C6H9KO8 (P21): theory against experiment

### Volume
| source | value | notes |
|---|---|---|
| r2SCAN+rVV10 | 8.78 Å³/atom | calculated |
| lab | 9.23 Å³/atom | 296 K, diffraction |